Calculated properties

- ZnTe (F-43m): SevenNet-l3i5 (machine-learned potential) average volume per atom 29.6 Å3/atom [expt.: volume 28.08 Å³/atom (diffraction)]
- WReS4 (P-6m2, No. 187), at 6 GPa: rev-vdW-DF2 unit-cell parameter a 3.104 Å, length of lattice vector c 11.67 Å, density 8.498 g/cm3, average nearest-neighbour interatomic distance 2.398 Å, shortest center-to-vertex distance in the Re coordination polyhedron 2.398 Å, distance from rhenium to the furthest atom in its first coordination sphere 2.398 Å
- Ti2GeO2, nanosheet, on the lattice of V2GeO2: WC workfunction 5.44 eV
- BaSrZr2O6 (Fm-3m, No. 225): LDA (remark: doubtful: it includes the strain energy of another functional's geometry) formation energy per atom -3.65 eV atom⁻¹
- TiMoS2Se2 (P3m1, No. 156): optB88-vdW (remark: doubtful: it includes the strain energy of another functional's geometry) formation energy per atom -1.00 eV atom⁻¹
- ordered GaP0.6As0.4 (R3m, No. 160), +1.2% biaxial strain in the (0001) plane: PBE ε⊥ (normal to the (0001) plane) -0.481 %
- tetragonal indium(II) telluride, +4.5% shear strain between [100] and [001]: PBE strain energy 2.529 meV/atom, shear stress 0.532 GPa
- antiperovskite MgCNi3: PBE formation energy per atom -0.16 eV atom⁻¹